Calculated properties

Formula & Space group & Case & Theory & Remark & Formation energy [eV per atom] & lab value \\
\hline
FeIrRh₆ & #187 & 1 + 1 superlattice & r2SCAN & doubtful & -0.06 & - \\
D022 Al₃Ti & - & - & PET-OMat-S (machine-learned potential) & - & -0.39 & formation enthalpy -148 kJ/mol (at 298 K, by direct reaction calorimetry) \\
NY₃Zn & #123 & - & PBEsol & - & -0.82 & - \\
NaTiS2 & P-3m1 & - & PBEsol & - & -1.43 & - \\
In3Ga3P4As2 & C222 & 2 + 2 superlattice & MACE-MPA-0 (machine-learned potential) & - & -0.30 & - \\
Ta3W3Au2 & R-3 & 2 + 2 superlattice & MS1 & doubtful: it includes the strain energy of another functional's geometry & 0.06 & - \\
GeS₂Sc₃ & #71 & - & HSE06 & - & -1.72 & - \\
Ru3AsP & P3m1 & 1 + 1 superlattice & r2SCAN & - & -0.33 & - \\